crystal, symmetry, system, functional, ΔHf [eV/atom], experimental value
monoclinic KLaMgMoO6, "P21/m, No. 11", -, r2SCAN, -2.8, -
orthorhombic As3Ca3In, "Pnma, No. 62", -, r2SCAN+rVV10, -1.2, -
monoclinic F5FeOZr, "Pm, No. 6", -, r2SCAN+U, -3.2, -
orthorhombic Br2NbS2Tc, "Imm2, No. 44", -, r2SCAN, -1.0, -
orthorhombic F6Li2Sn, "Immm, No. 71", -, PBE, -2.7, -
AuBr, P42/ncm, -, r2SCAN, -0.2, "formation enthalpy = -14 kJ/mol (powder, 298.15 K, evaluated thermochemical table)"
orthorhombic I3La, "Cmcm, No. 63", -, PBEsol, -1.5, formation enthalpy = -1.702 eV/atom (298 K)
tetragonal BaBiCs, "P4/nmm, No. 129", -, r2SCAN+rVV10, -0.9, -
monoclinic FFeO, "Cm, No. 8", -, HSE06, -2.2, -
tetragonal FeGeNa2S4, "I-42m, No. 121", -, r2SCAN, -0.8, -
monoclinic CClGd, "C2/m, No. 12", -, r2SCAN+rVV10, -1.5, -
monoclinic ordered SrHf0.5Zr0.5O3, "C2/m, No. 12", -, r2SCAN, -3.6, -
tetragonal GeMn2Pd5, "P4/mmm, No. 123", -, PBE, -0.3, -
cubic Br3NiRb, "Pm-3m, No. 221", -, r2SCAN+rVV10, -1.2, -
orthorhombic BrOSc, "Pmmn, No. 59", -, rev-vdW-DF2, -2.9, -
rhombohedral AlBBe4N2, "R-3m, No. 166", -, PBE, -0.4, -
perovskite CoDyO3, -, -, r2SCAN, -2.6, -
triclinic Br4Cl4N3P3, "P1, No. 1", -, r2SCAN+D4, -0.5, -
monoclinic LaLuO8Ta2, "C2, No. 5", -, r2SCAN, -3.5, -
rhombohedral Ag4O12Si3Zr2, "R-3c, No. 167", -, r2SCAN, -2.4, -
D03 NbTi3, -, -, r2SCAN, 0.1, -
tetragonal IrLi4O5, "I4/m, No. 87", -, PBE, -1.5, -
monoclinic Cu5Sr4, "P2/m, No. 10", non-spin-polarized, r2SCAN, 0.0, -
YbAuGe, P63/mmc, -, r2SCAN, -0.8, -